First-principles data

crystal, symmetry, system, measured, functional, remark, result
titanium molybdenum nitride TiMoN, "Imma, no. 74", -, -, PBEsol, -, lattice parameter a 4.143 Å; unit-cell edge length b 4.254 Å; lattice parameter c 8.028 Å; density 7.409 g/cm3; average nearest-neighbor distance ⟨d_NN⟩ 2.024 Å; minimum first-shell distance around N 1.990 Å
L10 CuNi, "P4/mmm, no. 123", -, -, MEAM (force field), without LO-TO splitting, highest-frequency Γ mode without LO–TO splitting 276 cm^-1
Ni4TiGeO8, "F-43m, no. 216", +2.25% isotropic strain within the (111) plane, -, r2SCAN, -, net magnetization 0.57 μ_B/atom
K2NiF4-type distrontium stannate, "I4/mmm, no. 139", -0.8% isotropic strain within the (110) plane, -, r2SCAN, -, total energy per atom referenced to zero strain 1.661 meV/atom; half-trace of the in-plane stress tensor (compression negative) -2.019 GPa
rock-salt calcia, -, -, static permittivity 12 (NaCl type), LDA, -, static dielectric constant κ 14.6
trigonal tellurium, -, -1.5% isotropic strain within the (10-10) plane, unstrained Te (P3221): volume 33.77 Å³/atom (diffraction), LDA, -, V/N 30.7 Å^3/atom
YInAlN3, Imm2, -, -, PET-OMat-S (machine-learned potential), -, lowest q = 0 optical phonon frequency ν_opt (minus sign if imaginary) -251.0 cm^-1
Ge3S2Te, "I4/mmm, no. 139", -, -, LDA, -, lowest q = 0 optical phonon frequency ν_opt (minus sign if imaginary) -119.0 cm^-1
ordered CdSe0.5Te0.5, "P3m1, no. 156", -1.5% isotropic strain within the (0001) plane, -, PBE, -, V/N 32.6 Å^3/atom
barium titanium trisulfide, "P3m1, no. 156", -, -, PW91, -, m_h* (harmonic average over directions) 0.988 m_e
Al6P5As, "C222, no. 21", -, -, r2SCAN, -, density 2.599 g/cm3; average nearest-neighbor distance ⟨d_NN⟩ 2.377 Å; lattice parameter a 5.506 Å; unit-cell edge length b 16.51 Å; lattice parameter c 5.505 Å; average nearest-neighbor distance at the 4-coordinate Al site 2.384 Å
gallium aluminum oxide GaAlO3, "Cm, no. 8", -, -, PBE, -, minimum first-shell distance around O 1.790 Å; distance from O to its farthest first-shell neighbor 2.075 Å
zinc lead sulfide ZnPbS2, "P4mm, no. 99", -, -, HSE06, -, theoretical bandgap 0.00 eV
PbCdSSe, "R3m, no. 160", -, -, PET-OMAD-S (machine-learned potential), -, lowest q = 0 optical phonon frequency ν_opt (minus sign if imaginary) 20.74 cm^-1
Mo2Co3Ni3, P4mm, on the lattice of Fe2Co3Ni3, -, PBEsol, -, "near-Fermi-level density of states (DOS, window half-width ≈ 0.2 eV) 1.123 states/eV per atom"
Ca-Mg-Bi compound CaMg2Bi2, "P-3m1, no. 164", uniaxial [1-100] strain of +1%, -, PET-OMat-S (machine-learned potential), -, total energy per atom referenced to zero strain 0.482 meV/atom; applied uniaxial stress (σ > 0 for tension) 0.507 GPa
Li4TaBiNb2O12, R3, -, -, PBE0@PBE, -, "theoretical direct gap E_g,dir 4.434 eV"
vacancy-ordered double perovskite cesium titanium(IV) chloride, -, -, volume 29.64 Å³/atom (diffraction), PBE, -, V/N 33.1 Å^3/atom
tantalum niobium nitride TaNb6N7, "R-3, no. 148", -, -, r2SCAN, -, formation energy from the elements -1.12 eV per atom
ordered In0.5Ga0.5, "Pm-3m, no. 221", -, -, PET-OMat-S (machine-learned potential), -, formation energy from the elements 0.05 eV per atom
ordered VS0.5Se1.5, "P3m1, no. 156", +1% isotropic strain within the (0001) plane, -, PBE, -, "near-Fermi-level density of states (DOS, window half-width ≈ 0.2 eV) 0.396 states/eV per atom; electron spin polarization in an energy window around E_F -35.95 %; highest spin magnetic moment among all atomic sites 0.810 μB"
strontium titanium tin oxide Sr3Ti2SnO9, "P4/mmm, no. 123", -, -, r2SCAN, doubtful, m_h* (harmonic average over directions) 1.191 m_e
SiSSe, "P3m1, no. 156", -, -, MACE-MPA-0+D3(BJ) (machine-learned potential), -, V/N 19.5 Å^3/atom
GaAlAsP, Pm, "-4.5% uniaxial strain along [010], other dimensions held", -, PBE, -, effective mass of electrons 0.30 m_e
Ag-Cu-Sn compound Ag3Cu3Sn2, "Pmm2, no. 25", under +1.5% shear between [010] and [001], -, SevenNet-l3i5 (machine-learned potential), -, total energy per atom referenced to zero strain 0.160 meV/atom; shear stress τ 0.200 GPa
zinc lead oxide ZnPbO2, "P4mm, no. 99", -, -, GLLB-SC, -, "theoretical direct gap E_g,dir 3.636 eV"
Mg2TiGeO6, "R3, no. 146", -, -, rigid-ion Morse (force field), -, G_H 84.61 GPa; modulus of elasticity (Hill average) 218.7 GPa; C11 349.7 GPa; C12 136.4 GPa; C13 85.56 GPa; C33 284.1 GPa
Heusler ZrCu2Al, "Fm-3m, no. 225", -, a = 6.215 Å (Cu2MnAl type), PBE, -, density 6.668 g/cm3; average nearest-neighbor distance ⟨d_NN⟩ 2.707 Å; lattice parameter a 6.252 Å; average nearest-neighbor distance at the 8-coordinate Al site 2.707 Å
Cs2RbI3, I4/mmm, -1.5% uniaxial strain along [001], -, PBEsol, -, lowest q = 0 optical phonon frequency ν_opt (minus sign if imaginary) 18.38 cm^-1
ZnNiO2, R-3m, -, -, LDA, -, formation energy from the elements -1.12 eV per atom
L12 PdPt3, -, -, -, PBE, doubtful, mean Fermi velocity ⟨v_F⟩ 2.760 10⁵ m/s
ZrTi3O8, C222, -, -, PBEsol, -, theoretical bandgap 2.17 eV